DFT results

cubic BaSnO3 (Pm-3m), -1% [001] uniaxial strain by HSE06@PBE → calculated smallest direct gap 3.007 eV; vs experiment: unstrained BaSnO3 (cubic perovskite, Pm-3m): smallest direct gap = 3.57 eV (single crystal, 300 K, STEM-EELS)
MgCd2ZnO4 (Pm), -0.8% biaxial strain in the (100) plane by MACE-MPA-0 (machine-learned potential) → V/N 14.3 Å³ per atom
ScZnAlO4 (R3m), -3% biaxial strain in the (0001) plane, other dimensions held by HSE06+D3(BJ)-ATM → calculated smallest direct gap 5.331 eV
Ru2Si (P63/mmc) by r²SCAN → net magnetic moment μ 0.41 Bohr magnetons per atom
Sn2S3Te (Ima2), sheared by +4.5% between the [100] and [001] axes by rSCAN → elastic strain energy 2.915 meV atom⁻¹, shear component of the stress tensor 0.795 GPa
ZrTi4N5 (C2/m), -3% [010] uniaxial strain by GFN1-xTB (tight binding) → V/N 9.2 Å³ per atom
Ni6MoSi6 (P6/mmm) by GGA-PBE → calculated density 6.611 g/cm3, mean nearest-neighbor separation 2.376 Å, length of lattice vector a 4.875 Å, c 7.525 Å, average distance from the Ni site to its 10 nearest neighbors 2.420 Å
MgZnSe2 (P3m1) by LDA → electron effective mass m* 0.13 m_e
Sb2PCl2I, nanosheet by HSE → conduction band minimum below the vacuum level 3.87 eV
ZnC6 (P6/mmm), on the lattice of AgC6 by GFN1-xTB (tight binding) → DOS within ~0.2 eV of EF 0.040 states/eV per atom
rock-salt HgTe (Fm-3m) by r²SCAN → calculated density 9.615 g/cm3, mean nearest-neighbor separation 3.049 Å, length of lattice vector a 6.098 Å, shortest interatomic distance involving Hg 3.049 Å; vs experiment: HgTe (zincblende, F-43m): density = 8.12 g/cm³ (calculated from unit cell)
Y3Si6N11 (P4bm), +1% biaxial strain in the (001) plane, other dimensions held by GGA-PBEsol → mean nearest-neighbor separation 1.819 Å, shortest Si–neighbor distance in the first coordination shell 1.688 Å, d_max from Si to its first coordination shell 1.761 Å